* Ta3WC4 (Pm-3m): r2SCAN magnetic moment 0.00 μB/atom
* AlN: AlN with 1 Sc and 2 H added, and 1 Al removed, in charge state +2, structure 0d644b: r2SCAN energy referenced to the starting point -0.37 eV
* Ca₂Ir₂I (P6̄m2, no. 187): r2SCAN (remark: the magnetic order is undecided) magnetic moment 0.22 μB/atom
* PrRh₆Ge₄ (P6̄m2, no. 187): r2SCAN ρ 10.12 g/cm³, E_compound − E_competing phases -40 meV/atom, DOS at the Fermi level 0.35 per eV per atom
* La₂Bi (I4/mmm, no. 139): PBE magnetic moment 0.00 μB/atom
* SmPd2Au3 (R3m): LDA (remark: 4f levels left out) computed band-gap energy 0.00 eV
* GaAs doped to 10^20.65 cm⁻³ with beryllium and grown at 900 °C with the anion chemical potential a fraction 0.7 of the way from the anion-poor to the anion-rich limit: VASP (PBEsol with hybrid band edges) log10 p (cm^-3) 20.29, dopant chemical potential relative to saturation 0.0368 eV
* Sn-doped HfO₂ (isolated dopant, Δμ(O) = −2 eV): VASP (PBEsol, Makov-Payne) thermal trap depth (1st electron) 0.444 eV, first-electron relaxation energy 0.961 eV, photoionization energy of the first trapped electron 1.40 eV, E_bind 0.000 eV
* Mg₄Rh₇P₆ (Im3̄m, no. 229): r2SCAN magnetic moment 0.00 μB/atom
* LuRu4B4 (I41/acd): r2SCAN volume per atom 11.4 Å^3/atom; vs lab value: volume = 11.43 Å³/atom (diffraction)
* BaAg2Ge2 (I4/mmm): r2SCAN E_f -0.36 eV atom⁻¹
* Ni₄BiSb₃ (P6̄m2, no. 187): r2SCAN ρ 9.51 g/cm³, E_compound − E_competing phases 14 meV/atom, energy of cohesion 3.74 eV atom⁻¹, DOS at the Fermi level 0.48 per eV per atom
* CsRb₂KF₄ (P4/mmm, no. 123): BEEF-vdW ρ 3.44 g/cm³
* TaVO₅ (P2₁/c, no. 14): r2SCAN+rVV10 ρ 4.67 g/cm³, E_compound − E_competing phases -16 meV/atom, energy of cohesion 6.77 eV atom⁻¹
* (211) α-LiMgP surface: r2SCAN+rVV10 surface energy per unit area 1.16 J m-2
* (111) cubic Laves phase SrRh₂ surface, another cut: PBE surface energy per unit area 1.10 J m-2